First-principles data

Al₄Ti₃SnTa₂Nb₂O₂₄ in Pm, monoclinic / r2SCAN meta-GGA / calculated minimum direct band gap 2.47 eV
CoTaO₄ in P2₁/c, monoclinic / HSE06 hybrid DFT / calculated minimum direct band gap 3.57 eV
SrAlNbO5 in C2/c / HSE06 hybrid DFT / calculated minimum direct band gap 4.83 eV / bandgap calculated with spin–orbit coupling (SOC) 4.72 eV
In₄SeS₃ in P6₃/mmc, hexagonal / HSE06 hybrid DFT / calculated minimum direct band gap 1.57 eV
PbHfO₃ in I4/m, tetragonal / HSE06 hybrid DFT / calculated minimum direct band gap 3.42 eV [measured: PbHfO3 (perovskite, Pbam): band gap = 3.4 eV (optical measurement)]
V2O5 in Pmmn / HSE06 hybrid DFT / calculated minimum direct band gap 4.07 eV / density ρ 3.12 g/cm³ / energy relative to competing phases -34 meV/atom [measured: smallest direct gap = 2.3 eV (powder, diffuse reflectance), density = 3.35 g/cm³ (orthorhombic)]
GeSi in R3̄m, rhombohedral / HSE06 hybrid DFT / calculated minimum direct band gap 1.57 eV
BaSrGe in Pnma, orthorhombic / HSE06 hybrid DFT / calculated minimum direct band gap 0.33 eV / bandgap calculated with spin–orbit coupling (SOC) 0.34 eV
BiAlS₃ in Pnma, orthorhombic / r2SCAN meta-GGA / calculated minimum direct band gap 2.20 eV
Sr₂FeCrAsO₃ in P4/nmm, tetragonal / HSE06 hybrid DFT / calculated minimum direct band gap 1.30 eV
CuMgCdInTe₄ in I4̄, tetragonal / HSE06 hybrid DFT / calculated minimum direct band gap 1.58 eV
Ge₃Si in P4̄m2, tetragonal / HSE06 hybrid DFT / calculated minimum direct band gap 1.18 eV / bandgap calculated with spin–orbit coupling (SOC) 0.81 eV / density ρ 4.61 g/cm³ / energy relative to competing phases 11 meV/atom